Calculated properties

Task: estimate the TPSS result for carbon at the nitrogen position in hexagonal ordered Hf₀.₅Zr₀.₅N (space group P6̄m2) (25% C-doped).
Answer: average DOS within approximately ±0.4 eV of the Fermi level 0.260 states/eV per atom

Task: estimate the PET-OMat-S+D3(BJ) (machine-learned potential) result for SnSiC2 (space group P-4m2).
Answer: maximum zone-centre vibrational frequency of the computational cell 723.7 1/cm and energy relative to the composition-weighted average of SiC and SnC in their F4̄3m forms 106.9 meV atom⁻¹

Q: What does PBE give for the (001) surface of PtSn4 (space group Ccce) (12.8 Å film)?
A: The work function φ is 4.09 eV.
Experimentally, PtSn4 (orthorhombic PtSn4, Ccce) has a work function of 4.7 eV (film, (010) face, photoemission secondary electron cut-off).

Q: What does PBEsol give for a (0 1 0)-oriented orthorhombic PbSn₃O₈ surface (space group Cmmm) (slab thickness = 6.8 Å)?
A: The average nearest-neighbor distance ⟨dNN⟩ is 2.033 Å, the film thickness t from the outermost nuclear positions is 6.419 Å and the minimum interatomic distance is 1.988 Å.